First-principles data

cubic RuNbK$_{2}$O$_{6}$ in No. 225 was studied in r²SCAN, where its lattice parameter a equals 7.859 angstrom.

Within r²SCAN, Sb incorporated on the Ti sublattice (Sb$_\text{Ti}$) (site 2 of 2) in orthorhombic TiBaO$_{3}$ in No. 20 (1 in 6) is found to have a lattice parameter a of 5.758 angstrom, a lattice constant b of 9.973 angstrom, a lattice constant c of 14.05 angstrom, an avg. dopant–NN distance (6 neighbors) of 1.989 angstrom and a ΔV$_{atom}$/V$_{atom}$ of 0.959 %.

Au incorporated on the Ir sublattice (Au$_\text{Ir}$) (site 2 of 2) in hexagonal Ir$_{6}$CrTi in No. 187 (1 in 18) was studied in r²SCAN, where its lattice parameter a equals 5.441 angstrom, its lattice constant c equals 4.356 angstrom, its avg. dopant–NN distance (12 neighbors) equals 2.743 angstrom and its ΔV$_{atom}$/V$_{atom}$ equals 0.818 %.

Within PBEsol, a (10-10)-oriented slab of Al$_{3}$IrNb$_{2}$ (about 9 Å thick (on the ordered crystal's own axes)) is found to have a lattice parameter a of 5.161 angstrom, a lattice constant b of 7.942 angstrom, a ⟨d$_{NN}$⟩ of 2.594 angstrom and a geometric thickness (center to center of the outermost atoms) of 7.635 angstrom.

Mn incorporated on the Ti sublattice (Mn$_\text{Ti}$) in hexagonal AlTaTiC in No. 187 (1 in 8) was studied in r²SCAN, where its lattice parameter a equals 3.051 angstrom, its lattice constant c equals 13.81 angstrom, its avg. dopant–NN distance (3 neighbors) equals 2.111 angstrom and its ΔV$_{atom}$/V$_{atom}$ equals -0.594 %.

Te incorporated on the S sublattice (Te$_\text{S}$) (site 2 of 2) in monoclinic ordered Hf$_{0.5}$Zr$_{1.5}$S$_{3}$ in No. 12 (1 in 18) was studied in r²SCAN, where its lattice parameter a equals 6.284 angstrom, its lattice constant b equals 10.96 angstrom, its lattice constant c equals 6.361 angstrom, its avg. dopant–NN distance (4 neighbors) equals 2.850 angstrom and its ΔV$_{atom}$/V$_{atom}$ equals 2.388 %.

Experiment gives Tl2SiSe3 (P-1) a = 6.875, b = 6.866, c = 8.731 Å (X-ray diffraction, on the paper's own axes). Tl2SiSe3 in P-1 was studied in r²SCAN, where its lattice parameter a equals 6.983 angstrom, its lattice constant b equals 6.987 angstrom and its lattice constant c equals 8.787 angstrom.

Within r²SCAN, Sr incorporated on the K sublattice (Sr$_\text{K}$) in hexagonal LaKO$_{2}$ in No. 194 (1 in 8) is found to have a lattice parameter a of 3.698 angstrom, a lattice constant c of 12.41 angstrom, an avg. dopant–NN distance (6 neighbors) of 2.676 angstrom and a ΔV$_{atom}$/V$_{atom}$ of -1.559 %.

Hf incorporated on the Zr sublattice (Hf$_\text{Zr}$) (14-fold site) in tetragonal Pt$_{5}$Zr$_{3}$ in No. 123 (1 in 12) was studied in r²SCAN, where its lattice parameter a equals 3.496 angstrom, its lattice constant c equals 11.63 angstrom, its avg. dopant–NN distance (14 neighbors) equals 3.053 angstrom and its ΔV$_{atom}$/V$_{atom}$ equals -0.157 %.

Within HSE06, Zn incorporated on the Mg sublattice (Zn$_\text{Mg}$) in orthorhombic MgLi$_{2}$Br$_{4}$ in No. 65 (1 in 8) is found to have a lattice parameter a of 7.823 angstrom, a lattice constant b of 11.04 angstrom, a lattice constant c of 3.858 angstrom, an avg. dopant–NN distance (6 neighbors) of 2.634 angstrom and a ΔV$_{atom}$/V$_{atom}$ of -0.254 %.

La incorporated on the Sr sublattice (La$_\text{Sr}$) in triclinic W$_{2}$CuSrO$_{8}$ in No. 2 (1 in 4) was studied in r²SCAN, where its lattice parameter a equals 4.885 angstrom, its lattice constant b equals 6.025 angstrom, its lattice constant c equals 6.438 angstrom, its avg. dopant–NN distance (6 neighbors) equals 2.453 angstrom and its ΔV$_{atom}$/V$_{atom}$ equals -0.134 %.

Cu incorporated on the Cd sublattice (Cu$_\text{Cd}$) in monoclinic ZnCd$_{2}$MgO$_{4}$ in No. 12 (1 in 8) was studied in r²SCAN, where its lattice parameter a equals 10.58 angstrom, its lattice constant b equals 3.145 angstrom, its lattice constant c equals 5.415 angstrom, its avg. dopant–NN distance (6 neighbors) equals 2.207 angstrom and its ΔV$_{atom}$/V$_{atom}$ equals -1.423 %.

Within PBEsol, a (001)-oriented slab of GaAg$_{6}$Au$_{5}$ (about 12 Å thick ({110} on the underlying tetragonal axes)) is found to have a lattice parameter a of 4.022 angstrom, a lattice constant b of 8.335 angstrom, a ⟨d$_{NN}$⟩ of 2.795 angstrom and a geometric thickness (center to center of the outermost atoms) of 10.03 angstrom.

triclinic TiMgO$_{3}$ in No. 2 was studied in PBEsol, where its lattice parameter a equals 5.412 angstrom, its lattice constant b equals 5.450 angstrom and its lattice constant c equals 5.736 angstrom.

Within r²SCAN, Sc incorporated on the Pt sublattice (Sc$_\text{Pt}$) in MgAgAs-type PtTiGe (1 in 8) is found to have a lattice parameter a of 6.017 angstrom, an avg. dopant–NN distance (8 neighbors) of 2.702 angstrom and a ΔV$_{atom}$/V$_{atom}$ of 3.416 %.

Within r²SCAN, Pd incorporated on the Ni sublattice (Pd$_\text{Ni}$) in cubic NiSeS in No. 198 (1 in 8) is found to have a lattice parameter a of 5.807 angstrom, an avg. dopant–NN distance (6 neighbors) of 2.526 angstrom and a ΔV$_{atom}$/V$_{atom}$ of 2.232 %.

Cl substituting for Se (site 4 of 7) in Hf3Ta2S3Se7 in P3m1 (1 in 21) was studied in r2SCAN+D3(BJ), where its lattice parameter a equals 3.599 angstrom, its lattice constant c equals 30.65 angstrom, its avg. dopant–NN distance (3 neighbors) equals 2.642 angstrom and its ΔV$_{atom}$/V$_{atom}$ equals -0.457 %.

tetragonal ScY$_{2}$As$_{2}$ in No. 127 was studied in r²SCAN, where its lattice parameter a equals 7.551 angstrom and its lattice constant c equals 3.988 angstrom.

Within r²SCAN, Cd incorporated on the Nb sublattice (Cd$_\text{Nb}$) in wolframite NbInO$_{4}$ (1 in 4) is found to have a lattice parameter a of 4.849 angstrom, a lattice constant b of 5.879 angstrom, a lattice constant c of 5.252 angstrom, an avg. dopant–NN distance (6 neighbors) of 2.197 angstrom and a ΔV$_{atom}$/V$_{atom}$ of 3.178 %.

Ru incorporated on the Ir sublattice (Ru$_\text{Ir}$) in orthorhombic Ir$_{2}$Ti$_{3}$Si$_{3}$ in No. 63 (1 in 12) was studied in r²SCAN, where its lattice parameter a equals 3.816 angstrom, its lattice constant b equals 10.03 angstrom, its lattice constant c equals 12.39 angstrom, its avg. dopant–NN distance (4 neighbors) equals 2.360 angstrom and its ΔV$_{atom}$/V$_{atom}$ equals 0.009 %.

monoclinic Ti$_{5}$O in No. 15 was studied in r²SCAN, where its lattice parameter a equals 9.904 angstrom, its lattice constant b equals 5.099 angstrom, its lattice constant c equals 7.580 angstrom, its mass per unit volume equals 4.753 g/cm³, its ⟨d$_{NN}$⟩ equals 2.073 angstrom and its β (conventional cell) equals 111.2 degrees.

monoclinic MoTiGe$_{4}$ in No. 12 was studied in r²SCAN, where its lattice parameter a equals 8.995 angstrom, its lattice constant b equals 3.312 angstrom and its lattice constant c equals 6.713 angstrom.

Within PBEsol, a (001)-oriented slab of Al$_{3}$Fe$_{4}$ (about 10 Å thick ({100} on the underlying cubic axes)) is found to have a lattice parameter a of 2.941 angstrom, a ⟨d$_{NN}$⟩ of 2.459 angstrom and a geometric thickness (center to center of the outermost atoms) of 8.032 angstrom.

O substituting for C (next to 3 Ti and 3 V) in Ti5V3C2N2 in Cm (1 in 4) was studied in r²SCAN, where its lattice parameter a equals 6.938 angstrom, its lattice constant b equals 6.834 angstrom, its lattice constant c equals 5.988 angstrom, its avg. dopant–NN distance (6 neighbors) equals 2.045 angstrom and its ΔV$_{atom}$/V$_{atom}$ equals -0.664 %.

Within r²SCAN, Cd incorporated on the Al sublattice (Cd$_\text{Al}$) (next to 8 Al, 2 Sc and 2 Ti) in tetragonal Al$_{6}$TiSc in No. 123 (1 in 24) is found to have a lattice parameter a of 4.033 angstrom, a lattice constant c of 8.068 angstrom, an avg. dopant–NN distance (12 neighbors) of 2.884 angstrom and a ΔV$_{atom}$/V$_{atom}$ of 0.982 %.

Fe incorporated on the Ni sublattice (Fe$_\text{Ni}$) in tetragonal Mn$_{2}$NiTe$_{4}$ in No. 141 (1 in 4) was studied in PBEsol (remark: doubtful), where its lattice parameter a equals 7.631 angstrom, its lattice constant c equals 10.78 angstrom, its avg. dopant–NN distance (4 neighbors) equals 2.430 angstrom and its ΔV$_{atom}$/V$_{atom}$ equals 1.586 %.

monoclinic PtTiSe$_{4}$ in No. 12 was studied in HSE06+D3, where its lattice parameter a equals 24.69 angstrom, its lattice constant b equals 3.601 angstrom, its lattice constant c equals 5.972 angstrom, its mass per unit volume equals 7.157 g/cm³, its ⟨d$_{NN}$⟩ equals 2.463 angstrom and its β (conventional cell) equals 102.4 degrees.

Within r²SCAN, Sc3CoAl3Sn2 in P31m is found to have a lattice parameter a of 6.962 angstrom and a lattice constant c of 4.065 angstrom.

orthorhombic Ga$_{2}$AgPtSr in No. 67 was studied in r²SCAN, where its lattice parameter a equals 6.299 angstrom, its lattice constant b equals 6.317 angstrom and its lattice constant c equals 10.44 angstrom.

Sn incorporated on the Si sublattice (Sn$_\text{Si}$) in tetragonal Cu$_{2}$MgSiSe$_{4}$ in No. 121 (1 in 4) was studied in r²SCAN, where its lattice parameter a equals 5.705 angstrom, its lattice constant c equals 11.02 angstrom, its avg. dopant–NN distance (4 neighbors) equals 2.553 angstrom and its ΔV$_{atom}$/V$_{atom}$ equals 2.317 %.

Pd2Cu3Ga8 in Cmmm was studied in r²SCAN (remark: doubtful: the k-mesh, or the interpolation on it, may be too coarse), where its lattice parameter a equals 8.167 angstrom, its lattice constant b equals 12.33 angstrom and its lattice constant c equals 4.058 angstrom.

Within PBEsol, Ge incorporated on the Si sublattice (Ge$_\text{Si}$) (next to 8 Mn and 6 Si) in tetragonal Mn$_{3}$Si$_{4}$ in No. 139 (1 in 20) is found to have a lattice parameter a of 2.883 angstrom, a lattice constant c of 18.43 angstrom, an avg. dopant–NN distance (14 neighbors) of 2.624 angstrom and a ΔV$_{atom}$/V$_{atom}$ of 0.822 %.